Computed values

According to DFT (LDA), C2H6Br5SeTa in Cmc21 has a direction-averaged hole mass mh (harmonic mean) of 2.516 m_e.
At the DFT-PBEsol level, WMoLa2N6 in R3 shows a volume per atom of 12.7 Å³/atom.
At the DFT (r2SCAN) level, Ca3Zn3Cd in Imm2 shows an E_f of -0.26 eV per atom.
According to PET-MAD-S 1.6 (machine-learned potential), BiIn4Se3 in I4/mmm has an E_f of -0.44 eV per atom.
According to hybrid DFT (HSE06), MnNaKH6 in I-4m2 has a computed bandgap energy of 4.02 eV.
At the DFT-PBEsol level, MnCuBaS3 in P21/m shows a volumetric mass density of 4.905 g/cm^3, a mean nearest-neighbor separation of 2.435 angstrom, a lattice parameter a of 7.713 angstrom, a b of 3.834 angstrom, a c of 8.579 angstrom and a lattice angle β of the conventional cell of 110.1 degrees.
At the r2SCAN+D3(BJ) level, VNb3S10 in Pm shows a computed bandgap energy of 0.41 eV.
At the hybrid DFT (HSE06) level, V2CTe in P63/mmc shows a density of electronic states g(E) within roughly 0.2 eV on either side of the Fermi level of 0.456 states/eV per atom, a Hill-averaged shear modulus GH of 38.16 GPa, a Hill-averaged Young's modulus of 106.1 GPa, an elastic stiffness coefficient c11 of 222.9 GPa, an elastic stiffness coefficient c12 of 143.8 GPa and an elastic stiffness coefficient c13 of 122.6 GPa.
At the r2SCAN+D3(BJ) level, P4SO6 in P21/c (pressure: 3 GPa) shows a direction-averaged hole mass mh (harmonic mean) of 0.678 m_e.
According to DD-RSH-CAM, corundum-type In2O3 has a computed minimum direct energy gap of 3.588 eV. When In2O3 (bixbyite, Ia-3) is measured, the band gap is 2.9 eV.
According to PET-MAD-S 1.6 (machine-learned potential), W2Ta3 in I4/mmm has a K0 of 172 GPa. When Ta0.6W0.4 (alloy, Im-3m) is measured, the bulk modulus is 237.9 GPa (298 K, ultrasonic pulse superposition).
According to DFT-PBEsol, PbZn2Se4 in I-4 has a volume per atom of 25.5 Å³/atom.
At the DFT-PBEsol level, InZnAsSe in R3m shows a lowest q = 0 optical phonon frequency ν_opt (minus sign if imaginary) of 44.37 cm^-1, an absorption edge at α = 10 μm⁻¹ of 1.875 eV, a reflectance (589 nm) of 36.01 %, an index of refraction n for 589 nm light of 3.860, an absorption index k at 589 nm of 0.713 and an index of refraction n for 193 nm light of 1.453.
At the PBE0 level, LiKSeO4 in Imm2 (chemically ordered, F-43m) shows a computed bandgap energy of 6.59 eV.
At the r2SCAN+D3(BJ) level, Sb4Se3 in R-3m (biaxial ε∥ = +3%, (0001) plane) shows a volume per atom of 28.7 Å³/atom.
According to BLYP, PdPt5 in P4/mmm has a density of electronic states g(E) within roughly 0.2 eV on either side of the Fermi level of 2.108 states/eV per atom.